I_Te in tetradymite (Bi2Te2S) [#166] (1/14 substitution) was studied in optB88-vdW, where its calculated width of the largest electronic gap close to EF equals 0.359 eV and its calculated HOMO-LUMO energy gap ΔEHL equals 0.000 eV. When undoped Bi2Te2S (R-3m) is measured, the band gap is 0.22 eV (polycrystal, from the Seebeck coefficient against temperature).
Within HSE06, neutral Vac_Y (site 1 of 2) in orthorhombic InSc3Y2N6 [#25] (supercell of 24 atoms) is found to have a calculated width of the largest electronic gap close to EF of 0.947 eV, a calculated HOMO-LUMO energy gap ΔEHL of 0.000 eV, a net spin magnetisation per cell of 3 μB and a maximum local spin moment of 0.407 μB.
Neutral Vac_S (site 5 of 5) in monoclinic Pt2Sn2S7Te [#8] (supercell of 24 atoms) was studied in HSE06, where its calculated width of the largest electronic gap close to EF equals 0.565 eV and its calculated HOMO-LUMO energy gap ΔEHL equals 0.565 eV.
Si_Sn in stannite SnCdCu2Se4 (12.5% Si-doped) was studied in PBEsol0 (remark: doubtful: differences from other cells or methods may come from unequal k-meshes, smearings or other settings), where its calculated width of the largest electronic gap close to EF equals 1.474 eV and its calculated HOMO-LUMO energy gap ΔEHL equals 1.474 eV. Experiment gives undoped SnCdCu2Se4 (I-42m) a band gap of 0.89 eV.